Simulation summary

## Li2HgZn2SnS6 (space group P-4), (103) surface
DFT (r2SCAN) results
E$_{surf}$: 0.46 J/m²

## HfO$_{4}$Th (space group No. 115)
hybrid DFT (HSE06) results
calculated minimum direct band gap: 4.97 eV

## Cu$_{3}$Si$_{2}$ (space group No. 166)
DFT (r2SCAN) results
magnetic moment: 0.00 μ_B/atom

## perovskite-type CdO$_{3}$V, double counting: following, kelvin: 600
r²SCAN+DMFT at 600 K results
magnetic-ion character at the poorer band edge in DMFT, set to 0 if gapless or if a wide band determines the gap: 0.00 %

## BKMgO$_{3}$ (space group No. 198)
hybrid DFT (HSE06) results
calculated bandgap: 6.27 eV

## AsS$_{2}$Te (space group No. 1), Ge on the As site
the study of a defect (r²SCAN+rVV10, along one configuration coordinate) results
defect Huang-Rhys factor S: 20.5
width of the acceptor-related luminescence band at room temperature: 0.38 eV

## BCo$_{47}$RuSi$_{23}$ (space group No. 6)
DFT (r2SCAN) results
enthalpy of formation: -0.29 eV atom⁻¹

## CsGe$_{10}$La$_{4}$Ni$_{9}$Zn (space group No. 9)
DFT (r2SCAN) results
cell volume per atom: 18.7 A^3/atom

## Mg3Ag5 (space group Cmmm)
DFT (r2SCAN) results
enthalpy of formation: -0.15 eV atom⁻¹

## GeS (space group No. 63)
r²SCAN+rVV10 results
K$_{0}$: 29 GPa
experiment: GeS (alpha-SnS type, Pnma): bulk modulus 40.7 GPa

## Mg4W3TeO16 (space group P2)
DFT (r2SCAN) results
cell volume per atom: 10.9 A^3/atom

## Ba5Sn3 (space group P63/mcm)
r²SCAN+rVV10 results
cell volume per atom: 43.9 A^3/atom
experiment: Ba5Sn3 (I4/mcm): volume 42.66 Å³/atom (diffraction)

## AgI (116) (space group No. 139)
r²SCAN+rVV10 results
remark: perhaps lowered by a distortion
E$_{surf}$: 0.27 J/m²

## Mo$_{7}$O$_{24}$P$_{6}$ (space group No. 2), neutral Mo-site vacancy, Mo-rich
r²SCAN+U results
E$_{f}$: -0.53 eV

## BeRuTi$_{2}$ (space group No. 123)
DFT (r2SCAN) results
G-modulus: 103 GPa
Young's modulus (Y): 258 GPa

## Bi$_{2}$Br$_{12}$CdMgZn (space group No. 149)
DFT (r2SCAN) results
magnetic moment: 0.00 μ_B/atom